Calculated properties

* BaSrZnWO$_{6}$ in F$\bar{4}$3m: HSE06 theoretical smallest direct band-gap energy E$_{g}$,dir 4.58 eV, theoretical band gap with SOC 4.43 eV, theoretical min. direct gap (incl. SOC) 4.57 eV [expt.: BaSrZnWO6 (Fm-3m): band gap 3.5 eV (powder, 295 K, diffuse reflectance)]
* Sr$_{2}$ZnSbAs in Cmc2$_{1}$: HSE06 theoretical smallest direct band-gap energy E$_{g}$,dir 0.76 eV, theoretical band gap with SOC 0.67 eV, theoretical min. direct gap (incl. SOC) 0.67 eV
* Cs$_{2}$TlVBr$_{6}$ in Fm$\bar{3}$m: r2SCAN+U+rVV10 theoretical smallest direct band-gap energy E$_{g}$,dir 1.50 eV, theoretical band gap with SOC 1.45 eV
* Rb2SnTe2S in P-1: HSE06 theoretical smallest direct band-gap energy E$_{g}$,dir 2.53 eV, theoretical band gap with SOC 2.25 eV, theoretical min. direct gap (incl. SOC) 2.37 eV
* Ra$_{2}$CeIrO$_{6}$ in Fm$\bar{3}$m: HSE06 theoretical smallest direct band-gap energy E$_{g}$,dir 1.36 eV
* K3Al2P3 in P21/m: HSE06 theoretical smallest direct band-gap energy E$_{g}$,dir 2.56 eV, theoretical band gap with SOC 2.56 eV
* Ba$_{2}$CaNpO$_{6}$ in P2$_{1}$/c: HSE06 theoretical smallest direct band-gap energy E$_{g}$,dir 4.35 eV
* Sb(CH$_{3}$)(N$_{3}$)$_{2}$ in P$\bar{1}$: HSE06 theoretical smallest direct band-gap energy E$_{g}$,dir 3.88 eV, theoretical band gap with SOC 3.64 eV, theoretical min. direct gap (incl. SOC) 3.83 eV
* Sr2B5O9(OH)·H2O in P1: r2SCAN theoretical smallest direct band-gap energy E$_{g}$,dir 5.79 eV
* C26H26Cu2N8O8 in P-1: HSE06 theoretical smallest direct band-gap energy E$_{g}$,dir 4.02 eV
* KAlWO$_{5}$ in C2/c: HSE06 theoretical smallest direct band-gap energy E$_{g}$,dir 4.05 eV, theoretical band gap with SOC 3.95 eV, theoretical min. direct gap (incl. SOC) 3.98 eV
* Fe$_{15}$O$_{16}$ in C2/m: HSE06 theoretical smallest direct band-gap energy E$_{g}$,dir 2.10 eV
* HgSnI$_{2}$ in R3m: HSE06 theoretical smallest direct band-gap energy E$_{g}$,dir 1.92 eV, theoretical band gap with SOC 1.75 eV, theoretical min. direct gap (incl. SOC) 1.75 eV
* Mg2Al3VS8 in R-3m: r2SCAN theoretical smallest direct band-gap energy E$_{g}$,dir 0.76 eV
* RbNaPbO$_{3}$ in C2/c: r2SCAN theoretical smallest direct band-gap energy E$_{g}$,dir 1.61 eV, theoretical band gap with SOC 1.61 eV
* La2TiVO6 in P21/c: HSE06 theoretical smallest direct band-gap energy E$_{g}$,dir 1.82 eV
* Sr$_{16}$Mn$_{8}$O$_{29}$ in P1: HSE06 theoretical smallest direct band-gap energy E$_{g}$,dir 2.69 eV
* K$_{2}$BeCl$_{4}$ in P2$_{1}$/m: r2SCAN+rVV10 theoretical smallest direct band-gap energy E$_{g}$,dir 6.29 eV
* Bi2NiSnO6 in P21/c: HSE06 theoretical smallest direct band-gap energy E$_{g}$,dir 3.92 eV, theoretical band gap with SOC 3.50 eV
* anti-K2NiF4-type Sr$_{4}$Sb$_{2}$O: HSE06 theoretical smallest direct band-gap energy E$_{g}$,dir 1.69 eV, theoretical band gap with SOC 1.35 eV, theoretical min. direct gap (incl. SOC) 1.49 eV
* Cs$_{2}$CdH$_{4}$ in Pnma: HSE06 theoretical smallest direct band-gap energy E$_{g}$,dir 4.81 eV, theoretical band gap with SOC 4.77 eV
* Ba$_{3}$CeNp$_{2}$O$_{9}$ in P$\bar{3}$m1: HSE06 theoretical smallest direct band-gap energy E$_{g}$,dir 2.33 eV
* ordered Mg$_{0.25}$Hg$_{0.75}$Te in P$\bar{4}$3m: GW (G0W0 from r2SCAN) theoretical smallest direct band-gap energy E$_{g}$,dir 0.80 eV, Z(VBM) 0.73, quasiparticle renormalization factor Z at the CBM 0.75, theoretical band gap with SOC 0.56 eV, theoretical min. direct gap (incl. SOC) 0.56 eV
* NaLiSeO$_{4}$ in I$\bar{4}$: HSE06 theoretical smallest direct band-gap energy E$_{g}$,dir 6.43 eV, theoretical band gap with SOC 6.17 eV
* FrZnVP$_{6}$O$_{18}$ in P1: r2SCAN+U theoretical smallest direct band-gap energy E$_{g}$,dir 1.84 eV, theoretical band gap with SOC 1.77 eV
* C$_{3}$H$_{7}$N$_{11}$O$_{2}$ in Cc: r2SCAN+rVV10 theoretical smallest direct band-gap energy E$_{g}$,dir 1.58 eV
* Ca5Sn2N6 in C2/m: HSE06 theoretical smallest direct band-gap energy E$_{g}$,dir 2.37 eV, theoretical band gap with SOC 2.37 eV, theoretical min. direct gap (incl. SOC) 2.37 eV
* K$_{3}$NbS$_{4}$ in Pnma: r2SCAN+rVV10 theoretical smallest direct band-gap energy E$_{g}$,dir 2.68 eV
* ErPS in Pnma: HSE06 (remark: 4f levels left out) theoretical smallest direct band-gap energy E$_{g}$,dir 0.68 eV
* FeP$_{4}$ in C2/c: HSE06 theoretical smallest direct band-gap energy E$_{g}$,dir 2.18 eV, theoretical band gap with SOC 1.91 eV [expt.: FeP4 (monoclinic, P21/c): band gap 0.32 eV (300 K, thermal gap, twice the resistivity activation energy, resistivity vs temperature)]
* C$_{2}$H$_{3}$N in Cmc2$_{1}$: HSE06 theoretical smallest direct band-gap energy E$_{g}$,dir 8.18 eV, theoretical band gap with SOC 7.90 eV
* C$_{16}$H$_{12}$O$_{2}$S in P$\bar{1}$: r2SCAN+rVV10 theoretical smallest direct band-gap energy E$_{g}$,dir 2.92 eV